We ran LDA on Ru₃Rh (space group #187) and found that its density of states within about 0.4 eV of the Fermi level is 0.894 states/eV per atom.
We ran WC on the (100) surface of LiAg3 (space group I4/mmm) (4.0 Å film) (remark: doubtful: it includes the strain energy of another functional's geometry) and found that its surface energy is 1.0 J/m².
When a (110)-oriented surface of RuCoNiAl (space group #216) (slab thickness = 8.1 Å) is calculated with PBEsol (remark: doubtful), the magnetic moment is 0.6 μB per atom.
When TaNbAsP (space group #7) is calculated with r2SCAN, the volume is 17 Å³ per atom.
We ran PBE on a (010)-oriented surface of InGaAl₂P₄ (space group #8) (slab thickness = 6.0 Å) and found that its surface energy is 0.8 J/m².
We ran r2SCAN+D3(BJ) on Te on the S site (site 2 of 4) in InGa₃S₄ (space group #156) (1 out of 16) and found that its substitution energy is 1.0 eV.
We ran PBE on a (010)-oriented surface of gamma-TeO₂ (space group #19) (slab thickness = 10.2 Å) and found that its mean distance to the nearest neighbour is 1.887 Å, its distance between the film's outermost nuclei is 9.491 Å and its shortest distance between two atoms is 1.809 Å.
We ran PBE on Hf₂ZrNbTi₄Si₈ (space group #25) and found that its mean distance from Hf to its 12 nearest neighbours is 2.877 Å.
We ran PBEsol+D3 on a (112̄0)-oriented surface of Hg₂SSe (space group #156) (slab thickness = 4.3 Å) and found that its surface energy is 0.4 J/m².
We ran PBE on a (112̄0)-oriented surface of SrAu₂ (space group #191) (slab thickness = 4.8 Å) and found that its mean distance to the nearest neighbour is 3.012 Å, its distance between the film's outermost nuclei is 2.820 Å and its shortest distance between two atoms is 2.923 Å.
We ran PBEsol on a (110)-oriented surface of L21 MnCo₂Si (slab thickness = 7.9 Å) and found that its density of states within about 0.2 eV of the Fermi level is 0.704 states/eV per atom, its spin polarisation near the Fermi level is 18.02 % and its largest spin moment on one atom is 3.248 μB.
We ran PBEsol on NiPtAl₁₄ (space group #65) and found that its density is 4.306 g/cm³, its mean distance to the nearest neighbour is 2.717 Å, its lattice constant a is 5.607 Å, its lattice constant b is 15.54 Å, its lattice constant c is 5.588 Å and its mean distance from Ni to its 12 nearest neighbours is 2.721 Å.
We ran PBEsol on Y₂ScSb₃ (space group #71) and found that its density of states within about 0.4 eV of the Fermi level is 0.186 states/eV per atom.
When orthorhombic BaF2 (space group Pnma) is calculated with HSE06@PBE, the calculated band gap is 8.9 eV. Measurements on BaF2 (Fm-3m) find a band gap of 10.5 eV.
When the (100) surface of RuNiAl3 (space group I4mm) (9.2 Å film) is calculated with r2SCAN, the density of states within about 0.2 eV of the Fermi level is 0.430 states/eV per atom.
When a neutral Hf vacancy defect (4-fold site) in Hf₂SnSiO₈ (space group #119) (periodic cell with 48 atoms) is calculated with PBE, the calculated widest gap near the Fermi level is 2.789 eV and the calculated gap between filled and empty levels is 0.000 eV.
When a neutral Te vacancy defect in Cd₄Se₃Te (space group #156) (periodic cell with 32 atoms) is calculated with LDA, the calculated widest gap near the Fermi level is 0.438 eV and the calculated gap between filled and empty levels is 0.438 eV.
When Pt₂AgCu₄Al₃ (space group #8) is calculated with MACE-MPA-0 (machine-learned potential), the shear modulus (Hill average) is 39.76 GPa, the Young's modulus (Hill average) is 107.0 GPa, the Poisson's ratio (Hill average) is 0.345, the longitudinal speed of sound in a polycrystal is 4.284 km/s, the transverse speed of sound in a polycrystal is 2.082 km/s and the elastic Debye temperature is 281.9 K.
When a neutral Al vacancy defect in wurtzite AlP (space group #186) (periodic cell with 36 atoms) is calculated with HSE06, the calculated gap between filled and empty levels is 0.733 eV and the largest spin moment on one atom is 0.290 μB.
When the (110) surface of RuIr (space group P4/mmm) (9.5 Å film) is calculated with PBEsol, the mean distance to the nearest neighbour is 2.618 Å, the distance between the film's outermost nuclei is 7.451 Å and the shortest distance between two atoms is 2.596 Å.
We ran rigid-ion Morse (force field) on a (100)-oriented surface of MgSiO₃ (space group #12) (slab thickness = 5.2 Å) and found that its surface energy is 1.2 J/m².
We ran PET-OMAD-S (machine-learned potential) on CdZn₄Te₅ (space group #160) and found that its lowest optical phonon at the zone centre (negative if imaginary) is 26.70 cm⁻¹.
When a (101̄0)-oriented surface of w-BN (space group #186) (slab thickness = 13.2 Å) is calculated with PET-OMat-S (machine-learned potential), the surface energy is 2.0 J/m².
When the (10-10) surface of NaSnSb (space group P63mc) (3.7 Å film) is calculated with HSE06, the ionization energy is 4.9 eV.
We ran PBEsol on TiIrSi₂ (space group #26) and found that its formation energy is -0.6 eV per atom.
We ran r2SCAN on a 2D sheet of Bi₂Te₃ (space group #166) (N = 3 layers) and found that its ionization energy is 5.0 eV. As measured, Bi2Te3 (R-3m) has an ionisation energy of 5.3 eV (photoemission threshold).
When a neutral Sc vacancy (site 1 of 3) in ScInN2 (space group Pmm2) (24-atom cell) is calculated with WC (remark: doubtful: the moment doesn't fit the electron count, so bands are partly filled on this k-mesh), the calculated widest gap near the Fermi level is 1.168 eV and the calculated gap between filled and empty levels is 0.000 eV.
When Ga₅AlN₆ (space group #157) is calculated with r2SCAN, the volume is 11 Å³ per atom.
When a (110)-oriented surface of Fe₂CoPd (space group #123) (slab thickness = 5.7 Å) is calculated with PBEsol, the surface energy is 2.3 J/m².
When a (112̄0)-oriented surface of h-MgO (space group #194) (slab thickness = 8.8 Å) is calculated with PBE, the electron affinity is 2.3 eV. In experiments on MgO (Fm-3m), the electron affinity is 1 eV.
We ran PBEsol on a (010)-oriented surface of W₂Mo (space group #69) (slab thickness = 6.7 Å) and found that its mean distance to the nearest neighbour is 2.666 Å, its distance between the film's outermost nuclei is 4.307 Å and its shortest distance between two atoms is 2.665 Å.
When InBi (space group #71) is calculated with PBEsol, the volume is 29 Å³ per atom. As measured, InBi (P4/nmm) has a volume of 29.88 Å³/atom (diffraction).